First-principles data

orthorhombic Pt<sub>2</sub>GeSi (Pmn2<sub>1</sub>, no. 31), (100) slab, 5.5 Å film
functional: optB88-vdW
density of electronic states g(E) within roughly 0.2 eV on either side of the Fermi level: 0.463 states/eV per atom

Pd3Bi2Se2 (C2/m)
functional: DFT (PBE)
cell parameter a: 11.96 angstrom
b: 8.583 angstrom
cell parameter along the c axis: 8.544 angstrom
D<sub>calc</sub>: 9.333 g/cm³
mean NN distance: 2.593 angstrom
lattice parameter β (conventional cell): 133.4 °
expt.: a = 11.748, b = 8.433, c = 8.422 Å (293 K, X-ray powder diffraction, on the paper's own axes)

NaBiZr2O6 (C2/m)
functional: DFT (PBE)
static k value: 17.4

hexagonal W<sub>2</sub>MoN<sub>3</sub> (P-6m2, no. 187)
functional: MS2
density of electronic states g(E) within roughly 0.4 eV on either side of the Fermi level: 0.507 states/eV per atom

In2O2ClBr (Pmm2), sheet, 2 layers
functional: PBE+D3(BJ)
cleavage energy E<sub>cl</sub>: 0.23 J/m²

InGa2N3 (Imm2)
functional: MACE-MPA-0 (machine-learned potential)
volume: 13.0 Å^3/atom

bcc Fe, (110) slab, 9.9 Å film
functional: MACE-MPA-0 (machine-learned potential)
E<sub>surf</sub>: 2.34 J/m²
expt.: Fe (Im-3m): mean surface energy = 2 J/m²

hexagonal La<sub>2</sub>Si<sub>3</sub>O<sub>9</sub> (P6<sub>3</sub>/m, no. 176)
functional: HSE06 hybrid DFT
calculated max. energy gap near E<sub>F</sub>: 6.295 eV
calculated gap between the highest occupied and lowest unoccupied levels: 6.295 eV

trigonal Cd<sub>2</sub>SeTe (P3m1, no. 156), neutral antisite Se on the Te sublattice (Se<sub>Te</sub>), 36-atom cell, from the pure elements
functional: DFT (PBEsol)
formation energy: -0.42 eV

monoclinic MgGeO<sub>3</sub> (C2/m, no. 12), In substitutional on Ge (In<sub>Ge</sub>), 25% In
functional: DFT (PBEsol)
total spin magnetic moment of the cell: 1 μB
largest on-site spin moment: 0.339 μB

Ta3Nb3C5N (C2)
functional: DFT (PBE)
density of electronic states g(E) within roughly 0.4 eV on either side of the Fermi level: 0.504 states/eV per atom

1T-TiS2 (P-3m1), neutral Cu interstitial, 27-atom cell
functional: r2SCAN meta-GGA
remark: doubtful
density of electronic states g(E) within roughly 0.4 eV on either side of the Fermi level: 0.217 states/eV per atom

rock salt MgS (Fm-3m, no. 225), (001) slab, 10.4 Å film
functional: DFT (PBE)
ionization potential: 5.56 eV

rhombohedral C (R-3m, no. 166), 2D sheet, 2 layers
functional: optB86b-vdW
cleavage energy E<sub>cl</sub>: 0.44 J/m²

orthorhombic HfTiGe<sub>2</sub>Si<sub>2</sub> (F222, no. 22), (110) slab, 10.9 Å film
functional: DFT (PBE)
work function Φ: 3.96 eV

cubic PtPdSi (F-43m, no. 216), neutral interstitial Si (Si<sub>i</sub>), 24-atom cell
functional: rev-vdW-DF2
density of electronic states g(E) within roughly 0.4 eV on either side of the Fermi level: 0.504 states/eV per atom